DFT-r2SCAN run on Pb4GeS5 (space group P1), no spin finished: enthalpy of formation = -0.56 eV per atom
DFT-r2SCAN run on ZnB2O4 (space group I-4) finished: bulk modulus K = 201 GPa
band alignment in G0W0 (on r2SCAN's bands) run on Cs1 La2 P1 S2 (space group No. 164), (0001) facet finished: G0W0 ionization potential = 2.07 eV, depth of the G0W0 conduction band minimum below the vacuum level at the most stable surface = 0.15 eV
DFT-r2SCAN run on Al2 B2 H1 N2 O10 P1 Si2 (space group No. 1) finished: Young's modulus = 70 GPa
r2SCAN+rVV10 run on Na1 O4 Ti5 (space group No. 160) finished: bulk modulus K = 168 GPa
r2SCAN+rVV10 run on F2 N1 P1 (space group No. 36) finished: average volume per atom = 13.2 Å^3/atom; vs measured: volume 14.20 Å³/atom (diffraction)
DFT-r2SCAN run on Cu24 Ge7 Te1 (space group No. 44) finished: enthalpy of formation = 0.05 eV per atom
r2SCAN+rVV10 run on Hg2 In5 K8 Te16 V1 (space group No. 35) finished: calculated E_g = 0.00 eV
DFT-r2SCAN run on YbAl3 (ytterbium trialuminide) (space group No. 194) finished: bulk modulus K = 73 GPa; vs measured: YbAl3 (Pm-3m): bulk modulus 91.3 GPa (polycrystal, 295 K, resonant ultrasound spectroscopy)
DFT-r2SCAN run on Bi2 Lu2 Se9 Sr9 (space group No. 12) finished: volumetric mass density = 5.57 g/cm^3, formation energy ΔE_cp relative to the most competing phases = 61 meV per atom, cohesive energy = 4.42 eV per atom
DFT-r2SCAN run on Cd5 Mg7 O12 (space group No. 164) finished: net magnetization = 0.00 μB per atom
DFT-r2SCAN run on Cr1 In28 Mg3 N32 (space group No. 1), Cu_i defect finished: lattice volume expansion due to a single copper interstitial = 13.5 Å^3, ΔM_tot of the cell on adding one Cu atom = 0.83 μ_B
DFT-r2SCAN run on MgSi2O5 (space group C2/c), (111) surface finished: E_surf = 1.03 J/m^2
r2SCAN+rVV10 run on Al1 Na1 Te2 (space group No. 43) finished: average volume per atom = 31.5 Å^3/atom
DFT-r2SCAN run on Hf3Os2Bi2 (space group I4/mmm) finished: enthalpy of formation = -0.48 eV per atom
DFT-r2SCAN run on Ac4 Ge1 Se3 (space group No. 139) finished: enthalpy of formation = -1.93 eV per atom
DFT-HSE06 run on B2 Hf1 O6 Sr1 (space group No. 167) finished: calculated E_g = 7.18 eV
DFT-r2SCAN run on B25 C6 N25 (space group No. 44) finished: net magnetization = 0.00 μB per atom
r2SCAN+U run on O9 V4 (space group No. 12) finished: volumetric mass density = 3.14 g/cm^3, formation energy ΔE_cp relative to the most competing phases = 7 meV per atom; vs measured: O9 V4 (orthorhombic, Pnma): density 3.77 g/cm³ (X-ray density)
DFT-r2SCAN run on BaMgAl4CSe6 (space group F-43m) finished: net magnetization = 0.00 μB per atom
r2SCANh run on Cd1 Mg1 P4 Si2 (space group No. 82) finished: net magnetization = 0.00 μB per atom
DFT-r2SCAN run on Ir1 La1 O5 (space group No. 2), (110) facet finished: r2SCAN-calculated energy of nondissociative adsorption of H2 = -0.11 eV
PET-MAD corrected by r2SCAN, by classical dynamics run on Ba2BiNbO6 (space group R-3), element: O, temperature: 1200, vacancies: 2 (remark: an upper limit) finished: base-10 logarithm of the partial ionic conductivity of oxygen at 1200 K with 2% of O sites unoccupied (value or upper bound) = -2.96 log₁₀ of S/cm
DFT-r2SCAN run on Mg1 Pt1 Zn2 (space group No. 139) finished: average volume per atom = 14.7 Å^3/atom
HSE06+D3 run on Lu1 O3 Y1 (space group No. 148) finished: net magnetization = 0.00 μB per atom
RPBE run on Ir2 Os1 (space group No. 63), (001) facet finished: energy of nitrogen adsorption with the revised Perdew–Burke–Ernzerhof (RPBE) functional = -0.10 eV, energy of oxygen adsorption with the revised Perdew–Burke–Ernzerhof (RPBE) functional = 0.69 eV, ΔE_N* − ΔE_O* (RPBE) = -0.79 eV
DFT-r2SCAN run on Cl1 Cu1 Ru2 S2 (space group No. 139) finished: volumetric mass density = 5.80 g/cm^3, formation energy ΔE_cp relative to the most competing phases = 96 meV per atom, cohesive energy = 4.41 eV per atom, electronic DOS g(E_F) = 0.28 per eV per atom
DFT-r2SCAN run on YWN3 (space group Ia-3) finished: average volume per atom = 13.4 Å^3/atom
DFT-r2SCAN run on C6 In2 Nb7 (space group No. 166), He_i defect finished: binding energy of an extra helium atom to the host lattice = -2.22 eV, lattice volume expansion due to a single helium interstitial = 5.1 Å^3, ΔM_tot of the cell on adding one He atom = 0.00 μ_B
DFT-r2SCAN run on Cu2Se (space group Pnma), no spin finished: average volume per atom = 16.5 Å^3/atom; vs measured: Cu2Se (F-43m): volume 16.60 Å³/atom (diffraction)
DFT-r2SCAN run on Al8 Ca1 Cu6 O24 Pb1 (space group No. 200) finished: shear modulus G = 137 GPa, Young's modulus = 342 GPa
band alignment (HSE06, as a correction to r2SCAN+rVV10) run on Ca2 Ge1 Se4 (space group No. 62), (100) facet, against: water (remark: about 0.6 eV more on a face of like energy) finished: height of the HSE06 conduction band edge above the water reduction level at pH 7 = -0.16 eV, lower of the HER and OER driving forces at pH 7 for the most stable facet (HSE06) = -0.16 eV